First-principles data

Ca2ScTaO6 (space group P21/c) was studied in r²SCAN, where its volume equals 12.2 A^3/atom.

tetragonal Th<sub>2</sub>Pd<sub>2</sub>S (space group I4/mmm) was studied in r2SCAN+rVV10, where its volume equals 21.9 A^3/atom.

As measured, Zr3Cu4Si2 (P-62m) has a volume of 15.55 Å³/atom (diffraction). Within r²SCAN, hexagonal Zr<sub>3</sub>Cu<sub>4</sub>Si<sub>2</sub> (space group P-62m) is found to have a volume of 15.4 A^3/atom.

monoclinic Y<sub>3</sub>InSb<sub>4</sub>O<sub>16</sub> (space group P2) was studied in r²SCAN, where its volume equals 12.6 A^3/atom.

tetragonal CaAg<sub>10</sub>P<sub>2</sub> (space group I4/mmm) was studied in r²SCAN, where its volume equals 17.9 A^3/atom.

Within r2SCAN+rVV10, orthorhombic BaMg<sub>2</sub>CoH<sub>8</sub> (space group Pmmm) is found to have a volume of 10.6 A^3/atom.

Within r²SCAN, LuAgCdIn (space group F-43m) is found to have a volume of 21.2 A^3/atom.

Within r2SCAN+rVV10, orthorhombic CsBiCdSeS<sub>2</sub> (space group Cmcm) is found to have a volume of 30.6 A^3/atom.